Simulation summary

r²SCAN+rVV10 run on SnN7H16Se3 in No. 2 finished: V/N = 10.7 Å^3/atom [experimental value: volume = 11.04 Å³/atom (293 K, diffraction)]
r²SCAN+U run on Cr2(PO4)(P2O7) in No. 15 finished: V/N = 11.9 Å^3/atom
r²SCAN+rVV10 run on C13H15N2O5PS in No. 2 finished: V/N = 9.8 Å^3/atom
r²SCAN run on La2Ag3ZnSn4 in No. 115 finished: V/N = 24.4 Å^3/atom
r²SCAN run on IrPdZnIn in No. 216 finished: V/N = 15.5 Å^3/atom
r²SCAN run on Ni3Rh4Ir2 in No. 12 finished: V/N = 12.9 Å^3/atom
r²SCAN run on Y3MgAu4 in R-3m finished: V/N = 21.9 Å^3/atom
r²SCAN run on Sc2HfTaN4 in No. 10 finished: V/N = 11.1 Å^3/atom
r²SCAN+rVV10 run on Pt2Bi5 in C2/c finished: V/N = 27.0 Å^3/atom
r²SCAN+U run on Na3Ce3CrO8 in No. 166 finished: V/N = 14.9 Å^3/atom
r²SCAN run on MgCuZn in No. 74 finished: V/N = 14.8 Å^3/atom
r²SCAN+U run on Ca4Mg3FeSi8O24 in No. 1 finished: V/N = 11.1 Å^3/atom
r²SCAN+rVV10 run on FrVP2S7 in No. 5 finished: V/N = 25.3 Å^3/atom
r²SCAN+rVV10 run on Cs2LiNbTe4 in Fddd finished: V/N = 40.6 Å^3/atom
r²SCAN run on NbV2Mo3 in No. 123 finished: V/N = 15.1 Å^3/atom
r²SCAN+rVV10 run on ordered Cs0.5Rb1.5ThTe3 in No. 12 finished: V/N = 42.7 Å^3/atom